According to PBEsol+D3(BJ), orthorhombic ordered In$_{0.5}$Ga$_{0.5}$P$_{0.5}$Sb$_{0.5}$ [No. 25] (uniaxial strain ∥ [100]: -1.5%) has an E$_{strain}$ of 1.130 meV per atom and a σ$_{uniaxial}$ (tensile > 0) of -0.954 GPa.
At the DFT-r2SCAN level, orthorhombic Ti$_2$MoSi$_6$ [No. 21] (remark: without LO-TO splitting) shows a highest Γ-point phonon frequency of 417 cm^-1.
At the DFT-HSE06 level, orthorhombic MgY$_3$O [No. 47] shows a volume of 23.4 Å3/atom.
At the B1WC level, rhombohedral InBPSb [No. 160] shows a calculated lowest direct band-gap energy E$_{dir}$ of 1.420 eV.
According to r²SCAN+rVV10, trigonal GeBi$_4$Te$_7$ [No. 164] (uniaxial strain ∥ [11$\bar{2}$0]: -0.8%) has a softest optical mode frequency at q = 0 (negative if unstable) of 11.36 cm^-1.
At the DFT-HSE06 level, trigonal ordered In$_{0.25}$Al$_{0.75}$Sb [No. 156] (biaxially strained by +1% in the (11$\bar{2}$0) plane) shows a volume of 31.1 Å3/atom.
At the DFT-HSE06 level, rhombohedral La$_2$AgC [No. 166] shows a volume of 25.2 Å3/atom.
According to DFT-PBEsol, chalcopyrite CuTlTe$_2$ has an incompressibility of 46 GPa.
At the DFT-PBEsol level, orthorhombic RuMoCN [No. 38] shows a volume of 9.9 Å3/atom.
At the DFT-r2SCAN level, monoclinic Sr$_2$HfSnO$_6$ [No. 12] shows a volumetric mass density of 7.008 g/cm³, an average nearest-neighbor distance of 2.151 angstrom, an a-axis length of 9.943 angstrom, a b-axis lattice constant of 5.755 angstrom, a lattice constant c of 5.781 angstrom and a lattice parameter β (conventional cell) of 125.5 °.
According to DFT (LDA), hexagonal RhIn [No. 194] has a volume of 18.3 Å3/atom. Experiment gives RhIn (Pm-3m) a volume of 16.32 Å³/atom (diffraction).
At the DFT-r2SCAN level, cubic Ca$_2$AlTaO$_6$ [No. 225] shows a CBM effective mass of 0.79 m_e.
At the OFR2 level, HfZrPtTeS5 [Cm] shows an electronic density of states near the Fermi level (within about 0.4 eV) of 0.323 states/eV per atom.
At the AM05 level, cubic Ag$_7$Al [No. 225] shows an electronic density of states near the Fermi level (within about 0.2 eV) of 0.227 states/eV per atom.
At the DFT-HSE06 level, orthorhombic Fe$_2$Zn$_2$OS$_3$ [No. 21] shows an E$_f$ of -0.98 eV/atom.
According to DFT-HSE06, rhombohedral La$_3$Au$_3$SbP$_2$H$_3$ [No. 146] (fixed La$_3$Au$_3$SbAs$_2$H$_3$ cell) has a calculated E$_{gap}$ of 0.75 eV.
At the SevenNet-0+D3(BJ) (machine-learned potential) level, tetragonal SrLa$_2$O$_2$F$_4$ [No. 139] shows an E$_f$ of -3.84 eV/atom.
At the TPSS level, tetragonal ScZrP [No. 129] (fixed ScTiP cell) shows an electronic density of states near the Fermi level (within about 0.2 eV) of 0.746 states/eV per atom.
At the rVV10 level, rhombohedral InSiTe$_3$ [No. 148] shows a volume of 32.2 Å3/atom.
According to MS2, trigonal In$_3$NAsSb [No. 156] (uniaxial strain ∥ [1$\bar{1}$00]: -1%) has an electronic density of states near the Fermi level (within about 0.2 eV) of 0.170 states/eV per atom.
According to PET-MAD-S 1.6 (machine-learned potential), cubic RhSn$_2$ [No. 225] (biaxially strained by -2% in the (001) plane) has a volume of 20.8 Å3/atom. When unstrained RhSn2 (I4/mcm) is measured, the volume is 19.25 Å³/atom (diffraction).
According to AM05, tetragonal Ca$_3$SnSe$_4$ [No. 123] (at 1 GPa) has a volume of 25.5 Å3/atom.
At the DFT (LDA) level, NbSi3C4 [R3m] shows an electronic density of states near the Fermi level (within about 0.2 eV) of 0.400 states/eV per atom.
At the PET-OMAD-S (machine-learned potential) level, hexagonal Ta$_5$MoN$_6$ [No. 174] shows a volume of 11.1 Å3/atom.